First-principles data

We ran DFT-PBEsol on a Nb-for-Mo substitution (Nb_Mo) (3-fold site) in Hf₂Mo₂C₃ (R3m, rhombohedral) (1 in 8) and found that its unit cell dimension a is 3.128 angstrom, its unit cell dimension c is 30.54 angstrom, its average bond length at the dopant site (3 nearest neighbors) is 2.163 angstrom and its relative variation of the volume per atom is 0.772 %.
When an O-for-N substitution (O_N) in Al₂GaBNP₃ (Amm2, orthorhombic) (1 in 4) is calculated with DFT-PBEsol (remark: doubtful), the total spin magnetic moment of the cell is 0.103 μB and the largest atomic spin magnetic moment is 0.016 μB.
When silicon carbide (P6₃/mmc, hexagonal) is calculated with DFT (LDA), the volume is 8.1 A^3/atom. In experiments on SiC (24-layer polytype, R3m), the volume is 10.37 Å³/atom (diffraction).
When Mn₂Fe₃ (C2/m, monoclinic) is calculated with MACE-MPA-0 (machine-learned potential), the arithmetic mean of the Voigt and Reuss shear moduli is 76.15 GPa, the E_Hill is 180.2 GPa, the Poisson's ratio ν_H in the Hill approximation is 0.183, the longitudinal wave velocity of the polycrystalline aggregate is 4.858 km/s, the polycrystalline shear wave velocity is 3.025 km/s and the Debye temperature from elastic constants is 445.3 K.
When BaSeS (010) (Cc, monoclinic) (7.4 Å film) is calculated with PBE+D3, the calculated E_g (direct) is 1.095 eV.
We ran PET-OMAD-S (machine-learned potential) on a Pb-for-Pt substitution (Pb_Pt) in L11 PtPd (R3̄m, rhombohedral) (1 in 16) and found that its substitution energy is -0.22 eV.
We ran RPBE on a neutral Ga vacancy (V_Ga) (site 4 of 5) in ordered Ga₀.₆₂₅Al₀.₃₇₅As (P3m1, trigonal) (48-atom cell) and found that its calculated E_gap (HOMO-LUMO) is 0.000 eV.
We ran HSE06@PBE on ordered In₀.₅Al₀.₃₇₅Ga₀.₁₂₅P (P3m1, trigonal) and found that its calculated band gap E_g is 2.07 eV.
We ran DFT-PBE on PbSn (112̄0) (R3̄m, rhombohedral) (5.1 Å film) and found that its work function Φ is 3.85 eV.
We ran DFT (LDA) on tantalum pentoxide (010) (Cmmm, orthorhombic) (6.5 Å film) and found that its mean nearest-neighbor separation is 1.917 angstrom, its distance between the top and bottom atomic planes of the slab is 4.515 angstrom and its smallest interatomic separation is 1.870 angstrom.
When In2Te5 (I4/m) is calculated with PBE0@PBE, the calculated band gap E_g is 2.00 eV.
We ran DFT-PBEsol on CdHgZnS₃ (112̄0) (P3m1, trigonal) (8.0 Å film) and found that its VBM depth below vacuum is 5.90 eV.
We ran DFT-PBE on the (101) surface of RhPb2 (I4/mcm) (6.7 Å film) and found that its mean nearest-neighbor separation is 2.784 angstrom, its distance between the top and bottom atomic planes of the slab is 5.074 angstrom and its smallest interatomic separation is 2.715 angstrom.
We ran PBE+D3(BJ) on a neutral As-on-Ga antisite (As_Ga) (site 5 of 5) in ordered GaAs₀.₈Sb₀.₂ (Cm, monoclinic) (30-atom cell, from the pure elements) and found that its E_f is 1.62 eV.
When a neutral Te vacancy in AgInTe2 (I-42d) (32-atom cell, from the pure elements) is calculated with AM05 (remark: doubtful: it includes the strain energy of another functional's geometry), the E_f is 1.78 eV.
When a neutral Zn-on-Ge antisite (Zn_Ge) (site 1 of 2) in ordered Mg₀.₅Zn₀.₅GeO₃ (R3, rhombohedral) (40-atom cell, from the pure elements) is calculated with MACE-MPA-0 (machine-learned potential), the E_f is 3.58 eV.